Calculated properties

Formula  Space group  System  experimental value  Method  Result
olivine Mg2SiO4  -  -  linear thermal expansion coefficient = 10 10⁻⁶/K (forsterite, typical commercial ceramic), linear thermal expansion coefficient = 6 10⁻⁶/K (along c, 298 K, powder XRD)  r2SCAN meta-GGA  linear thermal expansion coefficient αa at 300 K 10.3 10⁻⁶/K; αb (300 K) 10.4 10⁻⁶/K; αc(300 K) 7.1 10⁻⁶/K
trigonal ordered HfSe1.5S0.5  P-3m1, No. 164  conduction-band electrons  -  HSE06 + SOC  thermopower at 300 K for a doping level of 1e+18 cm⁻³ -510 μV/K; thermopower at 300 K for a doping level of 1e+19 cm⁻³ -316 μV/K; thermopower at 300 K for a doping level of 1e+20 cm⁻³ -149 μV/K; thermopower at 300 K for a doping level of 1e+21 cm⁻³ -61 μV/K
rhombohedral ordered Mg2Sn0.5Ge0.5  R-3m, No. 166  -  -  r2SCAN meta-GGA  highest longitudinal-optic (LO) polar mode frequency 253 cm⁻¹
orthorhombic F9 K5 Th1  Cmc2_1, No. 36  -  -  r2SCAN meta-GGA  max. EO coefficient rij 0.49 pm/V; max. electro-optic FOM (n³r) 1.43 pm/V; highest n³r normalized by the relative permittivity in the field direction 0.12 pm/V